Simulation summary

[r2SCAN+rVV10] Mg2CdS3 in Fdd2: bulk modulus = 61 GPa
[r2SCAN] Sr2ZnN2 in I4/mmm: bulk modulus = 73 GPa
[r2SCAN] ZnMn2WO6 in R3: bulk modulus = 118 GPa
[r2SCAN] Ni7Cu3 in C2/m: bulk modulus = 203 GPa
[r2SCAN+rVV10] Pb3SnSe4 in Pm-3m: bulk modulus = 55 GPa
[r2SCAN] ScFe2Si2 in Pbcm: bulk modulus = 147 GPa
[r2SCAN] NaScGe2O6 in C2/c: bulk modulus = 82 GPa [experimental value: bulk modulus = 79 GPa (single crystal, single-crystal X-ray diffraction in a diamond-anvil cell)]
[r2SCAN] Ca2NdNbO6 in Pc: bulk modulus = 141 GPa